GLLB-SC predicts that ordered WS1.5Se0.5 (No. 8) has a calculated VBM–CBM gap of 1.34 eV.
HSE06@PBE predicts that cadmium indium selenide (No. 39) has a calculated VBM–CBM gap of 1.49 eV. Measurements on CdIn2Se4 (P-42m) find a band gap of 1.55 eV (photocurrent spectral response in a photoelectrochemical cell).
AM05 predicts that SnGe2Se3 (No. 156) has a calculated VBM–CBM gap of 0.23 eV.
HSE06@PBE gives GaAlAsSb (010) (No. 8) (8.4 Å thick film) a calculated VBM–CBM gap of 1.54 eV.
HSE06 gives Na3ClI2 (11-20) (No. 164) (8.8 Å thick film) a calculated VBM–CBM gap of 4.40 eV.
PBEsol gives a two-dimensional (2D) nanosheet of ordered GeS0.5Se0.5 (No. 11) (thickness 1 layer) a calculated VBM–CBM gap of 1.35 eV. As measured, bulk GeS0.5Se0.5 (alloy, Pnma) has a band gap of 1.28 eV (optical absorption).
PBE+D3(BJ) gives a two-dimensional (2D) nanosheet of ordered MoSe1.5Te0.5 (No. 26) (thickness of 2 layers) a calculated VBM–CBM gap of 0.93 eV. When MoSe1.5Te0.5 (alloy, P63/mmc) is measured, the optical gap is 1.42 eV (1 layer, photoluminescence peak).
PBE predicts that Heusler MnCo2Si has a calculated VBM–CBM gap of 0.00 eV. In experiments on it, the band gap is 0 eV (full-Heusler, metallic, no gap).
r2SCAN gives TiNbGe2 (010) (No. 65) (9.4 Å thick film) a calculated VBM–CBM gap of 0.00 eV.
HSE06@PBE gives a two-dimensional (2D) nanosheet of bismuth telluride (No. 166) (thickness of 2 layers) a calculated VBM–CBM gap of 0.84 eV. Measurements on Bi2Te3 (rhombohedral tetradymite, R-3m) find a band gap of 0.14 eV (film, 10 layers, 300 K, ARPES).
PBE+D3(BJ) predicts that BiSbTe3 (No. 11) (remark: doubtful: the gap is so narrow that the bands may be crossed or inverted) has a calculated VBM–CBM gap of 0.07 eV.
PBEsol gives Ga2NAs (11-20) (No. 156) (5.4 Å thick film) a calculated VBM–CBM gap of 0.53 eV.